DFT results

formula & symmetry & theory & remark & formation enthalpy [eV/atom] & measured \\
\hline
hexagonal MgCo$_{6}$As$_{4}$ & P$\bar{6}$m2 & BEEF-vdW & - & -0.23 & - \\
rhombohedral Ta$_{3}$In$_{2}$S$_{6}$ & R32 & hybrid DFT (HSE06) & doubtful: it relaxed to a cell whose proportions differ from the given one's by over 8% & -1.06 & - \\
orthorhombic AlGeNO$_{2}$ & Imma & TM & - & -1.31 & - \\
Zn2TiO4 & P4122 & DFT-PBEsol & - & -2.19 & formation enthalpy -1649.8 kJ/mol (tetragonal, 298 K) \\
trigonal Ti$_{5}$Ru$_{3}$Ga$_{2}$ & P3m1 & hybrid DFT (HSE06) & doubtful: it includes the strain energy of another functional's geometry & -0.29 & - \\
tetragonal Sc$_{4}$ZrNi$_{5}$ & P4/mmm & DFT-PBEsol & - & -0.47 & - \\
orthorhombic Ni$_{2}$AgSn & Amm2 & DFT (r2SCAN) & - & 0.07 & - \\
tetragonal NdScSb & I4/mmm & DFT-PBEsol & - & -0.89 & - \\
trigonal Ga$_{3}$SbAs$_{4}$ & P3m1 & DFT (r2SCAN) & - & -0.19 & - \\
hexagonal BaCaNH & P6$_{3}$mc & hybrid DFT (HSE06) & - & -0.49 & - \\
In2GaAs3 & P-4m2 & DFT-PBEsol & - & -0.22 & - \\
cubic NaAc$_{2}$FeSe$_{6}$ & Fm$\bar{3}$m & PET-OMat-S (machine-learned potential) & - & -1.00 & - \\
tetragonal NpSbS & P4/nmm & DFT-PBEsol & - & -0.84 & - \\
tetragonal Ti$_{2}$MoGa$_{2}$ & P4/mbm & vdW-DF3-opt1 & - & -0.38 & - \\
CaLaIr3Rh & R-3m & PET-MAD-S 1.6 (machine-learned potential) & - & -0.63 & - \\
RbKBrI & P4/mmm & PET-OMat-S+D3(BJ) (machine-learned potential) & - & -1.86 & - \\
cubic Ru$_{2}$FeAl & Fm$\bar{3}$m & hybrid DFT (HSE06) & not the ground state; doubtful: it includes the strain energy of another functional's geometry & -0.48 & - \\
rutile GeO$_{2}$ & P4$_{2}$/mnm & optPBE-vdW & - & -1.78 & formation enthalpy -580.1 kJ/mol (298.15 K) \\
monoclinic Cu$_{2}$HgGeSeTe$_{3}$ & Cm & DFT (r2SCAN) & - & -0.18 & - \\
cubic K2SnCl6 & Fm-3m & DFT-PBEsol & - & -1.51 & formation enthalpy -1482 kJ/mol (powder, 298 K, experimental value quoted from the HSC Chemistry 8 database) \\
tetragonal Co$_{4}$Au$_{5}$In & P4/mmm & DFT (r2SCAN) & doubtful: it relaxed to a cell whose proportions differ from the given one's by over 8% & 0.19 & - \\
Fe3Si & Fm-3m & MACE-MPA-0 (machine-learned potential) & - & -0.30 & formation enthalpy -93.8 kJ/mol (298 K) \\
InIrLi2 & I4/mmm & AM05 & - & -0.13 & - \\
TiCoGe & Pnma & DFT (r2SCAN) & - & -0.58 & - \\